SrHfTeO6 (P312); DFT-LDA; computed Eg^dir 3.014 eV
rutile germanium(IV) oxide (No. 136); HSEsol; computed Eg^dir 3.585 eV; vs measured: band gap = 4.68 eV (rutile)
Li2TiF6 (P42/mnm), +2.4% biaxial strain in the (100) plane; hybrid DFT (HSE06) (remark: doubtful: the cell may not be fully relaxed); computed Eg^dir 6.700 eV
CuAg3Se2 (No. 155), -0.5% biaxial strain in the (11-20) plane; HSE03; computed Eg^dir 0.613 eV; E(ε) − E(0) 0.298 meV atom⁻¹; half-trace of the in-plane stress tensor (compression negative) -0.435 GPa
Nb2LiKS6 (No. 146), +3% biaxial strain in the (10-10) plane, other dimensions held; hybrid DFT (HSE06); computed Eg^dir 2.134 eV
GaAlSb2O8 (No. 8); hybrid DFT (HSE06); computed Eg^dir 3.809 eV
SrCaFeN2 (C2/m), -2.25% uniaxial strain along [100]; PBEsol0; computed Eg^dir 2.960 eV; largest local magnetic moment (spin contribution) 3.209 Bohr magnetons
Cs2Sr2PAs (P4mm), -1.5% biaxial strain in the (001) plane; mBJ; computed Eg^dir 2.428 eV
LaVO3 (Imma); DFT (r2SCAN); computed Eg^dir 0.758 eV
PbZnSSe (R3m), on the lattice of HgZnSSe; DFT (r2SCAN); computed Eg^dir 1.280 eV
GaB3N2P2, freestanding sheet; HSEsol; computed Eg^dir 3.093 eV
C7H8N4Se (No. 4); DSH; computed Eg^dir 4.611 eV
InY3S6 (No. 36), on the lattice of Bi3InS6; HSEsol; computed Eg^dir 3.283 eV
Y2MgSe4 (No. 82); PBEsol0; computed Eg^dir 4.059 eV
CH3N3O2S (No. 2), at 0.5 GPa; RS-DDH; computed Eg^dir 7.663 eV
BiN2F5 (Immm), +1.5% biaxial strain in the (100) plane; HSE06+D3; computed Eg^dir 4.692 eV; E(ε) − E(0) -0.596 meV atom⁻¹; half-trace of the in-plane stress tensor (compression negative) 0.200 GPa
C5H3ClN2O2 (No. 1), at 8 GPa; CAM-B3LYP; computed Eg^dir 6.249 eV
Al2Bi2BaO7 (No. 155), -2% uniaxial strain along [0001]; PBEsol+D3(BJ); computed Eg^dir 3.363 eV
HfPbS3 (No. 148), +0.75% shear strain between [11-20] and [0001]; hybrid DFT (HSE06); computed Eg^dir 2.492 eV; E(ε) − E(0) 0.094 meV atom⁻¹; shearing stress 0.158 GPa
C8H5IN2O6 (No. 2); HISS+SOC; computed Eg^dir 3.530 eV
Ga3InAsSb3 (No. 38), on the lattice of InAl3AsSb3; hybrid DFT (HSE06); computed Eg^dir 0.439 eV; optical transition energy (median) 3.628 eV
RuIn3 (P42/mnm), -0.75% biaxial strain in the (110) plane; hybrid DFT (HSE06); computed Eg^dir 1.077 eV; E(ε) − E(0) 1.850 meV atom⁻¹; half-trace of the in-plane stress tensor (compression negative) -1.417 GPa
ordered W0.5Mo0.5Te2 (No. 35); hybrid DFT (HSE06); computed Eg^dir 1.472 eV
sodium acid fluoride (No. 166); LC-ωPBE; computed Eg^dir 14.76 eV
BaKP (No. 216); DD-r2SCANH; computed Eg^dir 2.349 eV
C3H6N8O (No. 14), at 1 GPa; rVV10; computed Eg^dir 3.008 eV
YGe2TaO8 (No. 119); LAK; computed Eg^dir 4.433 eV
cadmium orthogermanate (No. 55); DFT (PBEsol); computed Eg^dir 0.592 eV
silver thioaluminate (No. 160); LAK; computed Eg^dir 2.395 eV; vs measured: AgAlS2 (I-42d): band gap = 3.13 eV (single crystal, room-temperature gap)
perfluoromethane phase II, at 8 GPa; DFT-LDA; computed Eg^dir 10.10 eV
In2CS (I-42d), +3% uniaxial strain along [110]; DFT (r2SCAN); computed Eg^dir 0.844 eV
C13H11Br2N2Sb (No. 8), +0.8% biaxial strain in the (001) plane; hybrid DFT (HSE06); computed Eg^dir 2.998 eV; E(ε) − E(0) 0.005 meV atom⁻¹; half-trace of the in-plane stress tensor (compression negative) 0.031 GPa